Formula	Space group	System	Theory	Remark	Calculated energy band gap [eV]	experimental value
Al4 Ba1 Se7	Pc	-	PBE0	-	4.18	-
Cs2 Hg6 S7	P42nm	-	r2SCANh	-	1.45	band gap = 1.63 eV (tetragonal)
F1 Li1	-	-	PBE0	-	12.29	band gap = 13.7 eV (rock salt, mostly low-temperature values)
Ba1 Cu2 Ge1 S4	P3121	on the r2SCAN structure	DD-r2SCANH with spin-orbit coupling	-	2.48	band gap = 2.47 eV (powder)
O'3-NaNiO2	-	-	HSE06	-	2.43	-
Bi1 Ge1 Rb1 S4	P21/c	-	vdW-DF3-opt2	-	1.73	Bi1 Ge1 Rb1 S4 (monoclinic): band gap = 2.23 eV
Cd1 Ce1 Cs1 Se3	Cmcm	-	revPBE+D3	-	0.26	band gap = 2.4 eV (orthorhombic)
brown phase BaNd2CuO5	-	-	r2SCAN+D3	4f levels left out	1.55	-
bertrandite Be4Si2O7(OH)2	-	-	AM05	-	5.86	-
chalcopyrite CuInSe2	-	on the r2SCAN structure	HSE06	-	0.72	band gap = 1.02 eV (chalcopyrite, approximate)
BaGa4Se7	Pc	-	HSE06+D3	-	2.67	band gap = 2.64 eV
CsBi3Se5	Pnma	on the r2SCAN+rVV10 structure	PBE0	-	2.04	-
CsCl-type CsI	-	on the r2SCAN+rVV10 structure	DD-RSH-CAM with spin-orbit coupling	-	6.09	band gap = 6.3 eV (B2 (CsCl-type))
Nd10OSe14	I41/acd	on the r2SCAN+rVV10 structure	G₀W₀@HSE06	4f levels left out	2.78	-
chalcopyrite CuAlS2	I-42d	-	MS2	-	2.17	band gap = 3.5 eV (chalcopyrite, direct)
marcasite-type OsAs2	-	on the r2SCAN structure	DD-RSH-CAM with spin-orbit coupling	-	1.09	optical gap = 0.9 eV (298 K, approximate, diffuse reflectance)
Na2 S6 Sn2 Zn1	Fdd2	on the r2SCAN+rVV10 structure	HISS	-	3.32	band gap = 2.71 eV (orthorhombic)
orthorhombic ZnSiN2	Pna21	on the r2SCAN structure	an optimally tuned hybrid with spin-orbit coupling	-	5.44	-
fangite (Tl3AsS4)	-	on the r2SCAN+rVV10 structure	an optimally tuned hybrid with spin-orbit coupling	-	2.31	band gap = 1.8 eV
K1 P3 Si2	C2/c	-	r2SCAN0	-	2.48	-
M'-type YTaO4	-	on the r2SCAN structure	DD-r2SCANH with spin-orbit coupling	-	6.63	optical gap = 5.1 eV (at an unstated temperature, from absorption and luminescence, on a powder)
β-alumina (NaAl11O17)	-	-	rVV10	-	4.23	band gap = 6.0 eV (β-alumina)
cubic CsPbCl3	-	on the r2SCAN+rVV10 structure	HSE06 with spin-orbit coupling	-	1.36	-
EuTiO3	Pm-3m	-	PBE0	-	1.32	-